{"compound": "Gd2 Mo1 O12 W2", "space_group": "P212121", "method": "HSE06 hybrid DFT", "heat of formation [eV/atom]": -2.6}
{"compound": "Bi2Sb2C3H6Te5Cl2", "space_group": "P1", "method": "rev-vdW-DF2", "net magnetic moment μ [μB per atom]": 0.0}
{"compound": "Ba1 O3 Sb1", "space_group": "R-3", "method": "DD-r2SCANH with spin-orbit coupling", "theoretical bandgap energy [eV]": 1.9, "experiment": "Ba1 O3 Sb1 (breathing-distorted cubic perovskite, Fm-3m): smallest direct gap = 2.54 eV (powder, 300 K, diffuse reflectance spectroscopy)"}
{"compound": "Ge2 Sn17", "space_group": "P1", "system": "temperature: 300", "method": "Boltzmann equation in the hybrid HSE06", "remark": "k-mesh untested", "average κL at 300 K (HSE06, BTE) [W/m-K]": 0.73, "smallest eigenvalue of κ_lat (HSE06, phonon BTE, T = 300 K) [W/m-K]": 0.63, "ratio of largest to smallest principal lattice thermal conductivity at 300 K from the phonon Boltzmann equation at the HSE06 level": 1.26}
{"compound": "Ag2 B1 Ga1 O4", "space_group": "I-4", "method": "r2SCAN meta-GGA", "atomic volume [Å3/atom]": 11}
{"compound": "CuNbO3", "space_group": "R-3c", "method": "HSE06 hybrid DFT", "heat of formation [eV/atom]": -2.0}
{"compound": "In3 Li3 Pt4 Sn1 Zr4", "space_group": "R3m", "method": "r2SCAN+rVV10", "heat of formation [eV/atom]": -0.9}
{"compound": "LiCuO", "space_group": "I4/mmm", "method": "HSE06 hybrid DFT", "strongest IR peak position in HSE06 [1/cm]": 579, "band strength A of the most intense infrared absorption with the HSE06 hybrid functional [km/mol per formula unit]": 500, "ΣI_IR/V (all modes, HSE06) [km/mol per Å³]": 31.23, "fraction of the total IR intensity in the strongest line (HSE06) [%]": 47, "highest Γ-point phonon frequency without LO–TO splitting (HSE06) [1/cm]": 627}
{"compound": "2H-MoS2", "space_group": "P63/mmc", "system": "carriers: electrons", "method": "a thermal average over PBEsol's bands (fitted to HSE06's, with spin-orbit coupling)", "electron conductivity effective mass (HSE06) [m₀]": 0.688}
{"compound": "S4 Sn1 Sr3", "space_group": "I-43m", "method": "HSE06 hybrid DFT", "theoretical bandgap energy [eV]": 1.6}
{"compound": "(0001)-oriented Br6 In1 Nb1 surface", "space_group": "P312", "method": "r2SCAN+rVV10", "surface formation energy [J m-2]": 0.1}
{"compound": "(001)-oriented Al2 Cu5 Ga3 S1 Se9 surface", "space_group": "C2", "method": "r2SCAN meta-GGA", "surface formation energy [J m-2]": 0.6}